{"formula": "Ti₂Ge", "sg": "No. 139", "xc": "DFT-r2SCAN", "volume [Å³ per atom]": 16.2}
{"formula": "Ba₂Cd₂As₂O", "sg": "No. 139", "case": "at the lattice parameters of Ba₂Mg₂As₂O", "xc": "MACE-MPA-0 (machine-learned potential)", "remark": "without LO-TO splitting", "top optical phonon [cm⁻¹]": 451}
{"formula": "BeSnAs₂", "sg": "No. 122", "case": "at the lattice parameters of BeSnP₂", "xc": "DFT-r2SCAN", "calculated smallest direct gap [eV]": 0.973}
{"formula": "monoclinic AlGaO₃", "xc": "DFT-r2SCAN", "volume [Å³ per atom]": 10.1}
{"formula": "Zr2VC2N", "sg": "P-3m1", "xc": "DFT-HSE06", "density of states within about 0.2 eV of the Fermi level [states/eV per atom]": 0.165}
{"formula": "Cd₂HgMgS₄", "sg": "No. 25", "xc": "DFT-HSE06", "lowest optical phonon at the zone centre (negative if imaginary) [cm⁻¹]": 35.54}
{"formula": "CuAl", "sg": "No. 99", "xc": "DFT-PBEsol", "density of states within about 0.2 eV of the Fermi level [states/eV per atom]": 0.307}
{"formula": "TiRu₃B", "sg": "No. 221", "xc": "SevenNet-0 (machine-learned potential)", "bulk modulus [GPa]": 252}
{"formula": "KScO₂", "sg": "No. 194", "case": "at the lattice parameters of KLuO₂", "xc": "DFT-r2SCAN", "mean distance to the nearest neighbour [Å]": 2.364, "mean distance from the Sc site to its 6 nearest neighbours [Å]": 2.214}
{"formula": "NaTl₂GaF₆", "sg": "No. 164", "xc": "DFT-r2SCAN", "volume [Å³ per atom]": 17.8}
{"formula": "NaBiSe2", "sg": "R-3m", "xc": "DFT-r2SCAN", "lowest optical phonon at the zone centre (negative if imaginary) [cm⁻¹]": 65.79, "mean electronic relative permittivity": 9.198, "long-wavelength refractive index (mean over directions)": 3.033}
{"formula": "SnPt₂S₂Se₄", "sg": "No. 5", "xc": "HSE06+D3(BJ)", "remark": "doubtful", "mean electron mass [electron masses]": 0.48}
{"formula": "Mg6Ag2Pd", "sg": "P-3m1", "xc": "MACE-MPA-0 (machine-learned potential)", "elastic constant C44 [GPa]": 14.88, "Poisson's ratio (Hill average)": 0.343, "longitudinal speed of sound in a polycrystal [km/s]": 4.101, "transverse speed of sound in a polycrystal [km/s]": 2.005, "elastic Debye temperature [K]": 250.6}
{"formula": "CuYIn", "sg": "No. 194", "xc": "DFT (LDA)", "volume [Å³ per atom]": 20.2}
{"formula": "HgNi", "sg": "No. 221", "xc": "DFT-PBEsol", "density of states within about 0.2 eV of the Fermi level [states/eV per atom]": 0.615, "mean Fermi velocity [10⁵ m/s]": 5.415}
{"formula": "Cd3HgTl4Cl4", "sg": "I-42m", "case": "-1.2% biaxial strain in the (001) plane", "xc": "DFT-HSE06", "volume [Å³ per atom]": 31.0}
{"formula": "LiGaS₂", "sg": "No. 115", "xc": "DFT-r2SCAN", "remark": "doubtful", "hole mass (harmonic mean over directions) [m_e]": 0.714}
{"formula": "Mo3B4", "sg": "Immm", "xc": "DFT (LDA)", "remark": "doubtful: it includes the strain energy of another functional's geometry", "energy of formation [eV per atom]": -0.47}
{"formula": "TiSnTaSe₆", "sg": "No. 156", "xc": "vdW-DF3-opt2", "density of states within about 0.2 eV of the Fermi level [states/eV per atom]": 0.358}
{"formula": "InSb", "case": "uniaxial strain ε = -2% along [110]", "xc": "DFT-r2SCAN", "calculated band gap [eV]": 0.00, "experiment": "unstrained InSb (zincblende, F-43m): band gap = 0.18 eV (298 K)"}
{"formula": "Ta₂Al", "sg": "No. 194", "xc": "DFT-r2SCAN", "energy of formation [eV per atom]": -0.16, "experiment": "Ta2Al (P42/mnm): formation enthalpy = -34.2 kJ/mol (298 K, Knudsen effusion mass spectrometry)"}
{"formula": "CsH", "sg": "No. 160", "xc": "BLYP", "volume [Å³ per atom]": 35.6, "experiment": "CsH (Fm-3m): volume = 32.40 Å³/atom (diffraction)"}
{"formula": "SrZnS₂O₈", "sg": "No. 164", "xc": "MACE-MPA-0 (machine-learned potential)", "energy of formation [eV per atom]": -1.95}
{"formula": "CaPt₅", "sg": "No. 191", "xc": "DFT-r2SCAN", "volume [Å³ per atom]": 18.1}
{"formula": "Ca₂H₂O₂ClBr", "sg": "No. 156", "xc": "DFT-PBEsol", "bulk modulus [GPa]": 44}
{"formula": "B₇P₂Bi₃Sb₂", "sg": "No. 160", "xc": "DFT-r2SCAN", "energy of formation [eV per atom]": 0.46}
{"formula": "Ca₆Se₃TeS₂", "sg": "No. 12", "xc": "DFT-PBEsol", "static permittivity": 12.9}
{"formula": "spinel ZnGa₂O₄", "xc": "DFT-r2SCAN", "lattice constant a [Å]": 8.328, "density [g/cm³]": 6.183, "mean distance to the nearest neighbour [Å]": 1.976, "shortest distance from Ga to its first shell of neighbours [Å]": 1.990, "longest distance from Ga to its first shell of neighbours [Å]": 1.990, "experiment": "a = 8.34 Å (H1_1 (spinel type), diffraction), density = 6.1544 g/cm³"}
{"formula": "Cd₂HgSTe₂", "sg": "No. 119", "xc": "DFT-PBEsol", "energy of formation [eV per atom]": -0.36}
{"formula": "Al4Se3S3", "sg": "Cm", "xc": "HSE06+D3(BJ)", "energy of formation [eV per atom]": -1.13}
{"formula": "ZnC₄H₄Se₄", "sg": "No. 5", "xc": "DFT-r2SCAN", "mean distance from the Se site to its first shell of neighbours [Å]": 1.829}
{"formula": "α-Mg₂C₃", "xc": "DFT-r2SCAN", "lattice constant a [Å]": 5.263, "lattice constant b [Å]": 6.402, "lattice constant c [Å]": 3.717, "density [g/cm³]": 2.244, "mean distance to the nearest neighbour [Å]": 1.671, "mean distance from Mg to its 5 nearest neighbours [Å]": 2.282, "experiment": "a = 5.279 Å (powder X-ray diffraction, on the paper's own axes), density = 2.21 g/cm³ (X-ray density)"}